First-principles data

Al5 Rh1 (Amm2, #38) (-1.5% [010] uniaxial strain) was studied in GGA-PBEsol, where its calculated band gap E$_{g}$ equals 0.00 eV.
Within GGA-PBE, ordered CuIn$_{0.5}$Al$_{0.5}$O$_{2}$ (R-3m, #166) is found to have a calculated band gap E$_{g}$ of 0.78 eV.
Within GFN1-xTB (tight binding), Se2 Zr1 (Fm-3m, #225) is found to have a calculated band gap E$_{g}$ of 0.00 eV. Measurements on Se2 Zr1 (P-3m1) find an optical gap of 1.2 eV (nominal composition, actually Se-deficient, optical measurements).
Within r2SCAN+D3(BJ)-ATM, ordered Hf$_{0.5}$Zr$_{0.5}$O$_{2}$ (Cmmm, #65) is found to have a calculated band gap E$_{g}$ of 4.22 eV.
Cs2 Mn1 Se2 (Ibam, #72) was studied in r2SCANh, where its calculated band gap E$_{g}$ equals 2.78 eV.
Ag1 F1 (I4/mmm, #139) was studied in vdW-DF, where its calculated band gap E$_{g}$ equals 0.00 eV. When Ag1 F1 (phase not stated) is measured, the band gap is 2.8 eV (single crystal, indirect).
Mo1 O12 Te3 (P4/mmm, #123) was studied in HSE, where its calculated band gap E$_{g}$ equals 1.53 eV.
Sb2Te3 (R-3m) (+1.5% uniaxial strain along [11-20]) was studied in LDA, where its calculated band gap E$_{g}$ equals 0.00 eV. In experiments on unstrained Sb2Te3 (R-3m), the band gap is 0.28 eV.